DFT results

LaNb2O8Y [#5], biaxially strained by +1.5% in the (010) plane by PBEsol (remark: doubtful) → directionally averaged hole effective mass (harmonic mean) 1.802 m₀
Ag2GaInTe4 [#42] by LDA → relative energy E_rel (reference: I-4 ordering) 13.45 meV per atom
In2Ga5AlN8 [Cm], +1.5% biaxial strain in the (100) plane by PBEsol → calculated smallest direct gap 1.132 eV
Bi3CuHfTi [#25], applied [001]–[100] shear of +2.25% by PET-OMAD-S (machine-learned potential) → strain-induced change in total energy 0.854 meV per atom, τ_shear 0.617 GPa
lithium peroxide [#189] by PBEsol → lowest zone-centre optic mode frequency (negative when imaginary) 110.1 cm-1, mean high-frequency relative permittivity 2.916, directionally averaged long-wavelength refractive index 1.708, birefringence Δn (ne − no) 0.300
CuMgO6Zn4 [#156], lattice parameters set to MgCdZn4O6 values by PBE → maximum atom-resolved spin moment 0.350 μ_B
sodium lanthanum titanate [#25] by PBE (remark: doubtful) → directionally averaged hole effective mass (harmonic mean) 1.416 m₀
CdCl2-type NiCl2 [R-3m] by LDA → volume per atom 18 Å³ per atom [experiment: volume = 20.31 Å³/atom (diffraction)]
MoCoNiSi6 [I4mm] by MACE-MPA-0 (machine-learned potential) → incompressibility 162 GPa
FeTe2Zr6 [#189] by LDA → enthalpy of formation -0.6 eV/atom
HfZr3O8 [P-42m], -1% biaxial strain in the (110) plane by PBEsol (remark: without LO-TO splitting) → highest phonon wavenumber at q = 0 (without LO–TO splitting) 710 cm-1
CdS2Zn [#156], [0001] axis strained by +2%, remaining dimensions unchanged by PBEsol → electron band mass 0.13 m₀
matlockite-type BaFI [#129] by r2SCAN → volume per atom 29 Å³ per atom [experiment: volume = 28.74 Å³/atom (diffraction)]
Al2CoNi [#123], biaxially strained by -1.2% in the (100) plane by EAM (force field) → strain-induced change in total energy 2.228 meV per atom, average in-plane stress (tensile positive) -2.575 GPa
vanadium(II) bromide [#164] by PBE+D3(BJ) (remark: not the ground state) → incompressibility 25 GPa [experiment: bulk modulus = 23.9 GPa]
YSc2InN4 [P2/m] by PBE (remark: doubtful) → static dielectric constant 58
TeO2 [P212121] by HSE06@PBE → calculated bandgap energy 4.1 eV [experiment: TeO2 (P41212): band gap = 3.58 eV (powder, 295 K, diffuse reflectance)]
chalcopyrite BCuS2, biaxially strained by -2.4% in the (001) plane by PBEsol → calculated bandgap energy 1.9 eV [experiment: BCuS2 (I-42d): optical gap = 3.61 eV (at an unstated temperature, by diffuse reflectance, on a powder)]
RhRu3 [#221] by PBE+D3(BJ) → lowest zone-centre optic mode frequency (negative when imaginary) 130.7 cm-1
Fe6SnZn [#10] by TPSS → net magnetic moment μ 1.9 μB/atom
FeO3Tl [#167], (10-10) biaxial strain, ε∥ = -3%, ε⊥ = 0 by PBE → average DOS within approximately ±0.2 eV of the Fermi level 0.518 states/eV per atom, spin polarisation near the Fermi level -44.69 %, maximum atom-resolved spin moment 2.447 μ_B, average in-plane stress (tensile positive) -10.49 GPa
SbScSnTe4, two-dimensional crystal by revTPSS → electron band mass 0.19 m₀
FeGaMo [#107] by AM05 (remark: doubtful) → average DOS within approximately ±0.2 eV of the Fermi level 0.725 states/eV per atom, average Fermi velocity 3.023 10⁵ m/s
AsGaInP [#8], biaxially strained by -1% in the (010) plane by WC → volume per atom 24 Å³ per atom